{"formula": "MgO2", "sg": "I4/mcm", "xc": "r²SCAN+rVV10", "computed E_g [eV]": 3.55, "measured": "MgO2 (Pa-3): optical gap = 4.41 eV (nanostructure, UV-Vis absorption)"}
{"formula": "Sr2Cd(CN)6", "sg": "C2", "xc": "r2SCAN", "E_f [eV per atom]": -0.15}
{"formula": "BaMoO3Br2", "sg": "Cm", "xc": "r²SCAN+rVV10", "E_f [eV per atom]": -2.16}
{"formula": "tetragonal InRh5EuAs2", "sg": "P4/mmm", "xc": "r2SCAN", "computed E_g [eV]": 0.00}
{"formula": "monoclinic NaBr2", "sg": "C2/m", "xc": "HSE06", "computed E_g [eV]": 2.96}
{"formula": "rhombohedral ErKTe2", "sg": "R-3m", "xc": "optB86b-vdW", "cell volume per atom [Å³/atom]": 34.4, "measured": "volume = 34.06 Å³/atom (diffraction)"}
{"formula": "rhombohedral NaSbB2O6", "sg": "R-3", "xc": "r2SCAN", "computed E_g [eV]": 4.49}
{"formula": "hexagonal Mo3BaTe3", "sg": "P6_3/m", "xc": "HSE06", "computed E_g [eV]": 0.00}
{"formula": "orthorhombic HgTi3N", "sg": "Cmcm", "xc": "r2SCAN", "net spin moment [Bohr magnetons per atom]": 0.00}
{"formula": "Na2CuFeO4", "sg": "P-1", "xc": "r²SCAN+U", "E_f [eV per atom]": -1.46}
{"formula": "monoclinic Ba2GeSe4", "sg": "P2_1/m", "xc": "PBE", "cell volume per atom [Å³/atom]": 33.6, "measured": "volume = 30.72 Å³/atom (diffraction)"}
{"formula": "orthorhombic MoMnBr5", "sg": "C222_1", "xc": "r²SCAN+U+rVV10", "computed E_g^dir [eV]": 3.03}
{"formula": "CdPtF6", "sg": "R-3", "xc": "PBE", "E_f [eV per atom]": -1.69}
{"formula": "tetragonal Ti2Cu2Sr4O11", "sg": "I4/mmm", "xc": "r2SCAN", "calculated density [g/cm³]": 5.41, "E_compound − E_competing phases [meV atom⁻¹]": 73, "E_coh per atom [eV per atom]": 5.54, "density of states at the Fermi level [per eV per atom]": 0.13}
{"formula": "WMoF6", "sg": "P4/mmm", "case": "element: W", "xc": "r²SCAN+U (U by linear response)", "r2SCAN+U band gap (own U, no V) [eV]": 4.07}
{"formula": "KNi2AlO6", "sg": "Cm", "xc": "r²SCAN+rVV10", "cell volume per atom [Å³/atom]": 12.7}